First-principles data

PET-OMat-S+D3(BJ) (machine-learned potential) run on Ga8Te5Se3 in #6, Pm ordered phase, 36% dissimilar pairs finished: E_form = -0.38 eV/atom
r2SCAN run on Ga5N2P3 in #160 finished: E_form = -0.33 eV/atom
r2SCAN run on NdRh6Ge4 in P-6m2 finished: E_form = -0.79 eV/atom
r2SCAN run on Fe5Ni6Ge in C2/m finished: E_form = -0.11 eV/atom
r2SCAN run on Ti5Mo4Cu in #123 finished: E_form = -0.06 eV/atom
PBEsol run on TaWSi4 in #129 finished: E_form = -0.48 eV/atom
rMS-RPBEl run on Sr2FeO3H in #71 (remark: doubtful: it includes the strain energy of another functional's geometry) finished: E_form = -1.78 eV/atom
PET-OMat-S (machine-learned potential) run on Ru4CuNi in #156 finished: E_form = 0.15 eV/atom
PET-OMAD-S (machine-learned potential) run on ScRhPtSn in #119 finished: E_form = -0.90 eV/atom
AM05 run on Au2CdGeS4 in I-42m finished: E_form = -0.15 eV/atom
LDA run on Au2CuGa in #123 finished: E_form = -0.11 eV/atom
r2SCAN run on KAgZnO2 in #12 finished: E_form = -1.06 eV/atom
rev-vdW-DF2 run on Sc4HfCd5 in #123 (remark: doubtful: it includes the strain energy of another functional's geometry) finished: E_form = -0.24 eV/atom
LDA run on Zr8Au4Zn3Hg in #71 (remark: doubtful: it includes the strain energy of another functional's geometry) finished: E_form = -0.46 eV/atom
vdW-DF-C09 run on K2BaIrO4 in #119 (remark: doubtful: it includes the strain energy of another functional's geometry) finished: E_form = -1.83 eV/atom
PBEsol run on TiAg in #123 finished: E_form = 0.05 eV/atom; vs measured: TiAg (P4/nmm): formation enthalpy -3.199 kJ/mol, or -0.01658 eV/atom (powder, direct synthesis calorimetry)